DFT results

YMgNiCu (F-43m, #216)
functional: DFT-r2SCAN
volume per atom: 17 Å³/atom

C6H6N4O2 (P-1)
functional: r²SCAN+rVV10
volume per atom: 9 Å³/atom
experimental value: volume = 9.31 Å³/atom (153 K, diffraction)

body-centered tetragonal In
functional: DFT-r2SCAN
volume per atom: 26 Å³/atom
experimental value: volume = 26.14 Å³/atom (diffraction)

NbNiPt₁₄ (P4/mmm, #123)
functional: DFT-r2SCAN
volume per atom: 15 Å³/atom